{"compound": "AlPtMn", "space_group": "P63/mmc, No. 194", "method": "PBEsol", "formation energy [eV per atom]": -0.59}
{"compound": "La2RuGa10", "space_group": "I4/mmm", "method": "MACE-MPA-0 (machine-learned potential)", "elastic constant C44 [GPa]": 13.80, "Poisson's ratio (Hill average)": 0.344, "longitudinal speed of sound in a polycrystal [km/s]": 3.760, "transverse speed of sound in a polycrystal [km/s]": 1.835, "elastic Debye temperature [K]": 225.6}
{"compound": "PbFeCu", "space_group": "P4/nmm, No. 129", "system": "at the lattice parameters of CuFeSb", "method": "PBEsol", "remark": "doubtful", "magnetocrystalline anisotropy (positive for an easy axis) [meV/atom]": 0.041, "magnetocrystalline anisotropy per volume (positive for an easy axis) [MJ/m³]": 0.427}
{"compound": "HgBe7S5Se3", "space_group": "P3m1", "method": "HSE06+BSE", "binding energy of the lowest direct exciton [eV]": 0.367, "energy of the lowest bright exciton [eV]": 1.707}
{"compound": "Nb2NiS4Se2", "space_group": "C2/m, No. 12", "system": "+1.2% [001]/[010] shear strain", "method": "HSE06+D3(BJ)", "density of states within about 0.2 eV of the Fermi level [states/eV per atom]": 0.140}
{"compound": "Al5PBi2Sb2", "space_group": "I-4m2", "method": "r²SCAN", "volume [Å³ per atom]": 28.4}
{"compound": "Ti3Ga", "space_group": "I4/mmm", "system": "+3% biaxial strain in the (001) plane, other dimensions held", "method": "r²SCAN", "mean distance to the nearest neighbour [Å]": 2.840, "shortest distance from Ti to its first shell of neighbours [Å]": 2.840, "longest distance from Ti to its first shell of neighbours [Å]": 2.933}
{"compound": "gamma-AlTi", "system": "+1.5% [110]/[001] shear strain", "method": "v2-sregTM", "density of states within about 0.2 eV of the Fermi level [states/eV per atom]": 0.869, "mean Fermi velocity [10⁵ m/s]": 3.778}
{"compound": "Bi3AsS3", "space_group": "P21/m, No. 11", "method": "PBEsol", "lattice constant a [Å]": 8.063, "lattice constant b [Å]": 4.121, "lattice constant c [Å]": 11.31, "density [g/cm³]": 7.160, "mean distance to the nearest neighbour [Å]": 2.715, "β of the conventional cell [°]": 100.1}
{"compound": "Y2Sn3Si2", "space_group": "C2/m", "method": "r²SCAN", "mean distance from the Sn site to its first shell of neighbours [Å]": 3.170}
{"compound": "BaIrIn2", "space_group": "Cmcm", "system": "at 2 GPa", "experiment": "BaIrIn2 (Cmcm) at ambient pressure: volume 25.71 Å³/atom (diffraction)", "method": "LDA", "volume [Å³ per atom]": 23.5}
{"compound": "PtPd2CoTe6", "space_group": "R-3, No. 148", "system": "under an applied pressure of 1 GPa", "method": "HSE12s", "calculated band gap [eV]": 0.00}
{"compound": "Hf3PN", "space_group": "Cmcm", "method": "PBEsol", "density of states within about 0.2 eV of the Fermi level [states/eV per atom]": 0.304, "shear modulus (Hill average) [GPa]": 117.9, "Young's modulus (Hill average) [GPa]": 294.8, "Poisson's ratio (Hill average)": 0.251, "longitudinal speed of sound in a polycrystal [km/s]": 5.257, "transverse speed of sound in a polycrystal [km/s]": 3.033}
{"compound": "InK4BrCl4", "space_group": "Cm, No. 8", "system": "ε_biax = -2.4% in the (001) plane", "method": "PBEsol", "calculated smallest direct gap [eV]": 3.025}
{"compound": "LiGeBiS3", "space_group": "P3m1, No. 156", "method": "MS2", "electron effective mass [electron masses]": 0.31}
{"compound": "Na6AsPS8", "space_group": "Pm, No. 6", "system": "under uniaxial strain of -2% in the [001] direction", "method": "PBEsol", "remark": "doubtful", "hole mass (harmonic mean over directions) [m_e]": 3.725}